WC predicts that wurtzite ZnTe (at 2 GPa) has a volume of 27 Å^3/atom. Measurements on ZnTe (P63mc) at ambient pressure find a volume of 27.59 Å³/atom (diffraction).

PET-MAD-S 1.6 (machine-learned potential) predicts that Ga3AlN4 (#8) ((100) in-plane biaxial strain of +3%) has a volume of 12 Å^3/atom.

PBEsol predicts that ZnAuGaO4 (#160) has a volume of 12 Å^3/atom.

PBE+U gives Cu2ScGaO4 (#164) a volume of 12 Å^3/atom.